Calculated properties

crystal	space group	case	functional	result	experimental value
TaNbN2(11-20) surface	P-6m2, hexagonal	t_film = 8.8 Å	LDA	DOS near EF (about ±0.2 eV) 0.487 states/eV per atom	-
MgZnO2	P3m1, trigonal	neutral Zn vacancy (V(Zn)), supercell size: 36 atoms	AM05+U	calculated largest eigenvalue gap in the neighborhood of the Fermi level 2.343 eV; calculated electronic gap between occupied and empty levels 0.000 eV	MgZnO2 (alloy, P63mc): band gap = 4.5 eV (film)